{"compound": "InB₃P₂Sb₂", "space_group": "R3m, rhombohedral", "method": "r²SCAN", "formation energy [eV per atom]": 0.15}
{"compound": "ZrPtNiSi2", "space_group": "I-4m2", "method": "GGA-PBE", "formation energy [eV per atom]": -0.85}
{"compound": "Sm2CrGa8", "space_group": "P4/mmm", "method": "GGA-PBE", "formation energy [eV per atom]": -0.38}
{"compound": "cubic Ba₂BiTaO₆", "method": "revTPSS", "remark": "doubtful: it includes the strain energy of another functional's geometry", "formation energy [eV per atom]": -2.57}
{"compound": "Ga₂Al₄N₃Sb₃", "space_group": "P3m1, trigonal", "method": "r²SCAN", "remark": "doubtful: it includes the strain energy of another functional's geometry", "formation energy [eV per atom]": -0.37}
{"compound": "boron nitride", "space_group": "P6̄m2, hexagonal", "system": "initial structure: WC type", "observed": "BN (P63/mmc): formation enthalpy = -250 kJ/mol (298 K, NIST-JANAF thermochemical tables)", "method": "LDA", "formation energy [eV per atom]": 0.94}
{"compound": "Li₄Cd₂CS₂", "space_group": "P4/mmm, tetragonal", "method": "GGA-PBE", "formation energy [eV per atom]": -0.28}
{"compound": "Pt₃S₂Se₄", "space_group": "C2/m, monoclinic", "system": "C2/m ordering, 44% unlike pairs", "method": "PBE+D3(BJ)", "formation energy [eV per atom]": -0.40}
{"compound": "Ca₂ZrTiO₆", "space_group": "Pmm2, orthorhombic", "method": "GGA-PBE", "formation energy [eV per atom]": -3.14}
{"compound": "RuBi₂FeO₆", "space_group": "R3, rhombohedral", "method": "r²SCAN", "remark": "doubtful: it includes the strain energy of another functional's geometry", "formation energy [eV per atom]": -1.27}
{"compound": "tin monoxide", "space_group": "Pmn2₁, orthorhombic", "observed": "SnO (P4/nmm): formation enthalpy = -285.8 kJ/mol (298 K, Barin thermochemical tables)", "method": "LDA", "formation energy [eV per atom]": -1.44}
{"compound": "CaMnTe₂", "space_group": "C2/m, monoclinic", "method": "GGA-PBE", "formation energy [eV per atom]": -0.82}
{"compound": "Mn2STe", "space_group": "P3m1", "method": "optB88-vdW", "formation energy [eV per atom]": -0.39}
{"compound": "half-Heusler ZrCoSb", "space_group": "F4̄3m, cubic", "method": "GGA-PBE", "formation energy [eV per atom]": -0.76}
{"compound": "B₂NP", "space_group": "P3m1, trigonal", "method": "PBE+D3", "remark": "doubtful: it includes the strain energy of another functional's geometry", "formation energy [eV per atom]": 0.01}
{"compound": "CsCuVF₆", "space_group": "C2/c, monoclinic", "method": "PBE+U", "formation energy [eV per atom]": -2.78}
{"compound": "InAgO", "space_group": "Cmme, orthorhombic", "method": "PW91", "formation energy [eV per atom]": -0.37}
{"compound": "ScInN₂", "space_group": "R3̄m, rhombohedral", "method": "r²SCAN", "remark": "doubtful: it includes the strain energy of another functional's geometry", "formation energy [eV per atom]": -1.05}
{"compound": "zirconium monosilicide", "space_group": "Cmcm, orthorhombic", "observed": "ZrSi (FeB type, Pnma): formation enthalpy = -37 kcal/mol (298 K)", "method": "MACE-MPA-0 (machine-learned potential)", "remark": "doubtful: it relaxed to a cell whose proportions differ from the given one's by over 8%", "formation energy [eV per atom]": -0.51}
{"compound": "Ti₅NbO₁₀", "space_group": "Amm2, orthorhombic", "method": "LDA", "remark": "doubtful: it includes the strain energy of another functional's geometry", "formation energy [eV per atom]": -3.24}
{"compound": "molybdenum mononitride", "space_group": "P6₃/mmc, hexagonal", "observed": "MoN (phase not stated): formation enthalpy = -17 kcal/mol", "method": "GGA-PBEsol", "formation energy [eV per atom]": -0.60}
{"compound": "Ge₃ZrO₈", "space_group": "Cmmm, orthorhombic", "method": "r²SCAN", "formation energy [eV per atom]": -1.73}
{"compound": "sodium telluride", "space_group": "P6₃/mmc, hexagonal", "observed": "Na2Te (Fm-3m): formation enthalpy = -351.3 kJ/mol, or -1.214 eV/atom (298 K)", "method": "SevenNet-l3i5 (machine-learned potential)", "formation energy [eV per atom]": -0.88}
{"compound": "Pb2SbAuTe5", "space_group": "P3m1", "method": "optB88-vdW", "remark": "doubtful: it includes the strain energy of another functional's geometry", "formation energy [eV per atom]": -0.11}